Computed values

MoSeTe (space group P-6m2), -1% biaxial strain in the (0001) plane; PBE (remark: doubtful: the gap is so narrow that the bands may be crossed or inverted); computed minimum vertical band gap 0.143 eV
orthorhombic SnCd₂Se₂Te (space group Immm, No. 71), cell parameters taken from SnGe₂Se₂Te; TPSS; near-Fermi-level density of states (DOS, window half-width ≈ 0.2 eV) 0.199 states/eV per atom
trigonal Cd₂HgS₃ (space group P3m1, No. 156); PBEsol; formation energy from the elements -0.5 eV atom⁻¹
SnCdO2 (space group P4/nmm); rev-vdW-DF2; average volume per atom 18 Å³/atom
orthorhombic PdNiAg₂ (space group Pmmm, No. 47), AFM, alternating (001) planes; PBE (remark: doubtful); near-Fermi-level density of states (DOS, window half-width ≈ 0.4 eV) 0.956 states/eV per atom
monoclinic ordered Si₁.₅Ge₀.₅C (space group Cm, No. 8), (001) plane strained biaxially by -2.4%; PBEsol; lattice parameter a 14.19 Å; cell length b 3.058 Å; unit cell dimension c 7.202 Å; density ρ 3.951 g/cm^3; mean nearest-neighbor separation 1.964 Å; smallest first-neighbour distance of carbon 1.862 Å
monoclinic K₂BiCPO₇ (space group P2₁/m, No. 11), uniaxially strained by +1.5% along [100]; HSE06@PBE; computed minimum vertical band gap 5.390 eV
hexagonal zirconium nitride (space group P6₃/mmc, No. 194), -4.5% biaxial strain in (0001), no Poisson relaxation; PET-OMat-S (machine-learned potential); lowest optical phonon frequency at Γ (imaginary shown as negative) 193.7 cm^-1
Cu2NiO2F (space group P-3m1); PBE+U; largest local magnetic moment (spin contribution) 1.720 μ_B
orthorhombic AuCuAl₄ (space group Cccm, No. 66), uniaxially strained by +2.4% along [100]; PBEsol; average volume per atom 16 Å³/atom
VCuCl2F (space group C2/m); optB88-vdW+U; net spin moment 0.0 μB per atom
In3Ga3AlSb7 (space group R3m); PBE; lattice parameter a 4.526 Å; unit cell dimension c 77.67 Å; density ρ 5.181 g/cm^3; mean nearest-neighbor separation 2.731 Å
Na2Pd3Se4 (space group Fddd); RPBE; average volume per atom 25 Å³/atom
tetragonal Rb₂CaH₄ (space group I4/mmm, No. 139); PET-MAD-S 1.6 (machine-learned potential); lowest optical phonon frequency at Γ (imaginary shown as negative) 61.99 cm^-1
orthorhombic FeRuP (space group Amm2, No. 38), cell parameters taken from FeCoP; RPBE; near-Fermi-level density of states (DOS, window half-width ≈ 0.2 eV) 0.756 states/eV per atom; spin polarization near the Fermi level 31.12 %; largest local magnetic moment (spin contribution) 1.843 μ_B
BaTiO2Te (space group I4mm), on the lattice of PbTiO2Te; PBEsol; computed bandgap 0.0 eV
VFe (space group Pm-3m), -1% biaxial strain in the (001) plane; LDA; net spin moment 0.4 μB per atom [lab value: unstrained VFe (CuZn type, Pm-3m): saturation moment per atom = 0.49 μB (0 K, ordered state)]
trigonal LaIn₂N₃ (space group P3̄m1, No. 164); PET-OMAD-S (machine-learned potential); bulk modulus B 149 GPa
tetragonal ordered Al₀.₅Ga₀.₅P (space group P4̄m2, No. 115); PBE; density ρ 3.157 g/cm^3; mean nearest-neighbor separation 2.382 Å; lattice parameter a 3.896 Å; unit cell dimension c 5.499 Å; mean distance d_avg of the 4 nearest atoms from the Al site 2.380 Å
hexagonal NaMg₁₄Nb (space group P6̄m2, No. 187); PBEsol; near-Fermi-level density of states (DOS, window half-width ≈ 0.4 eV) 0.545 states/eV per atom
rock salt iron(II) oxide; WC; near-Fermi-level density of states (DOS, window half-width ≈ 0.2 eV) 0.624 states/eV per atom; average band velocity magnitude at E_F 3.123 10⁵ m/s; spin polarization near the Fermi level -98.88 %; largest local magnetic moment (spin contribution) 3.408 μ_B [lab value: ordered moment = 4.03 μB (for Fe, for the composition Fe₀.₉₉O, at 8 K, by neutron diffraction, on a powder)]
monoclinic ordered ZnSe₀.₂Te₀.₈ (space group C2/m, No. 12); PBE; formation energy from the elements -0.2 eV atom⁻¹
trigonal MoRuN₂ (space group P3̄m1, No. 164); PBEsol (remark: doubtful: it includes the strain energy of another functional's geometry); formation energy from the elements 0.0 eV atom⁻¹
In3AlGa2P6 (space group P31m); PBEsol (remark: without LO-TO splitting); ω_max(Γ) 409 cm^-1